Q: What does DFT (PBEsol) give for TaV2Ni6Hg3 (Cmmm, No. 65)?
A: The lowest q = 0 optical phonon frequency ν_opt (minus sign if imaginary) is 45.73 1/cm.

Q: What does HSE06 hybrid DFT give for HfTa2Cu3Zn6 (Cmm2, No. 35)?
A: The calculated E_gap is 0.00 eV.

Experiment gives unstrained YN (Fm-3m) a band gap of 1.5 eV.
Q: What does DFT (PBEsol) give for B1 yttrium nitride (+1.6% (110) biaxial strain) (remark: doubtful: the gap is so narrow that the bands may be crossed or inverted)?
A: The calculated E_gap is 0.04 eV.

Task: estimate the RS-DDH result for RbBeAs (P6_3/mmc, No. 194) (at the lattice parameters of RbBeP).
Answer: calculated E_gap 1.30 eV

Q: What does PBEsol0 give for CaZnSeTe (R3m, No. 160)?
A: The calculated E_gap is 1.64 eV.

Task: estimate the optB86b-vdW result for Mg2VPN4 (Fmm2, No. 42).
Answer: net spin moment 0.00 μB per atom

Q: What does N12 give for CrAs2 (Pnn2) (at 5 GPa)?
A: The largest local spin magnetic moment μ_spin is 1.712 μ_B.

Task: estimate the HSE06 hybrid DFT result for K3SbO4 (P-43n, No. 218) (at the lattice parameters of Ag3SbO4).
Answer: calculated E_gap 5.03 eV

Q: What does PET-MAD-S 1.6 (machine-learned potential) give for Hf3NbO8 (Cmmm, No. 65) (uniaxial [010] strain of +1.5%)?
A: The strain energy per atom is 4.279 meV per atom and the uniaxial normal stress (compression negative) is 8.431 GPa.

Q: What does BLYP give for namansilite (NaMnSi2O6) (FM state)?
A: The largest local spin magnetic moment μ_spin is 3.179 μ_B.

Task: estimate the DFT (PBEsol) result for CoIrAl2 (I4/mmm, No. 139).
Answer: average volume per atom 12.5 Å^3/atom

Task: estimate the HSE06 hybrid DFT result for Mg7MnO8 (P4/mmm, No. 123).
Answer: calculated E_gap 2.32 eV

Measurements on CO2 (Pa-3) at ambient pressure find a volume of 14.82 Å³/atom (150 K, diffraction).
Q: What does r2SCAN+D3(BJ) give for CO2 (Pbcn) (at 2 GPa)?
A: The average volume per atom is 12.3 Å^3/atom.

Task: estimate the TM result for Al2SSe2 (I4_1md, No. 109).
Answer: CBM effective mass 0.40 m0

Task: estimate the DFT (PBEsol) result for InAlNSb (P3m1) (remark: doubtful).
Answer: mean magnitude of the group velocity on the Fermi surface 4.006 10⁵ m/s

Task: estimate the AM05 result for ordered ZnSiAs1.5P0.5 (C2, No. 5) (remark: doubtful: it includes the strain energy of another functional's geometry).
Answer: E_form -0.21 eV atom⁻¹

Task: estimate the GAM result for LiAg2TlSe2 (P-3m1, No. 164) (remark: doubtful: the gap is so narrow that the bands may be inverted).
Answer: CBM effective mass 0.05 m0

Task: estimate the DFT (PBEsol) result for MgCu2-type PuAl2 (remark: not the ground state).
Answer: elastic stiffness constant C44 26.46 GPa, largest local spin magnetic moment μ_spin 5.044 μ_B, ν_VRH 0.310, longitudinal acoustic velocity (polycrystalline average) 3.842 km s⁻¹, transverse elastic wave velocity in the polycrystal 2.017 km s⁻¹ and θD^el 250.9 K

Task: estimate the DFT (PBEsol) result for CaCoRh4P2 (Immm, No. 71).
Answer: lowest q = 0 optical phonon frequency ν_opt (minus sign if imaginary) 105.0 1/cm

Q: What does PET-MAD-S 1.6 (machine-learned potential) give for Zr5Se4 (I4/m, No. 87) (uniaxial [110] strain of +2%)?
A: The strain energy per atom is 3.019 meV per atom and the uniaxial normal stress (compression negative) is 2.129 GPa.

Task: estimate the SevenNet-0 (machine-learned potential) result for Mn2IrRh2PtAl2 (P-4m2, No. 115).
Answer: E_form -0.69 eV atom⁻¹

Q: What does DFT (PBEsol) give for BaFeS2O8 (P-3m1, No. 164) (uniaxial [0001] strain of +0.75%)?
A: The net spin moment is 0.33 μB per atom.

Q: What does OFR2 give for Cr4Ru (I4/m, No. 87)?
A: The mean density of states in a window of roughly ±0.2 eV centred on EF is 1.142 states/eV per atom.

Q: What does r2SCAN meta-GGA give for FeTi2BiO6 (I4mm, No. 107)?
A: The net spin moment is 0.49 μB per atom.

Q: What does mBEEF give for Cs2NaScCl6 double perovskite (Fm-3m) (-1% biaxial strain in the (001) plane)?
A: The strain energy per atom is 1.328 meV per atom and the mean in-plane stress σ∥ (positive = tensile) is -0.513 GPa.

Task: estimate the vdW-DF-cx result for ordered Hf0.6Ti0.4SSe (Cm, No. 8) (-1% (010) biaxial strain) (remark: doubtful: the gap is so narrow that the bands may be crossed or inverted).
Answer: calculated E_gap 0.05 eV

Q: What does rev-vdW-DF2 give for Y6SiC2I6 (C2/m, No. 12)?
A: The E_form is -1.28 eV atom⁻¹.

Q: What does DFT (PBEsol) give for Sc3P2Bi (P63/mmc) (-1.5% uniaxial strain along [0001])?
A: The strain energy per atom is 1.434 meV per atom and the uniaxial normal stress (compression negative) is -1.531 GPa.

Task: estimate the OFR2 result for L12 ErPt3 (remark: doubtful).
Answer: mean density of states in a window of roughly ±0.2 eV centred on EF 0.727 states/eV per atom

Q: What does DFT (PBEsol) give for YMnCuSb2 (I-4m2, No. 119) (remark: not the ground state)?
A: The density is 7.235 g cm⁻³, the average nearest-neighbor distance ⟨dNN⟩ is 2.736 Å, the unit-cell edge length a is 3.994 Å, the c is 12.98 Å and the mean Sb-site bond distance (CN = 5) is 2.714 Å.

Q: What does r2SCAN-L give for Si2CGe (Pmc2_1, No. 26) (-0.5% (100) biaxial strain)?
A: The mean density of states in a window of roughly ±0.2 eV centred on EF is 0.059 states/eV per atom, the strain energy per atom is 0.826 meV per atom and the mean in-plane stress σ∥ (positive = tensile) is -1.594 GPa.

Q: What does DFT-LDA give for PdO2F5 (P1) (at 1 GPa)?
A: The average volume per atom is 11.0 Å^3/atom.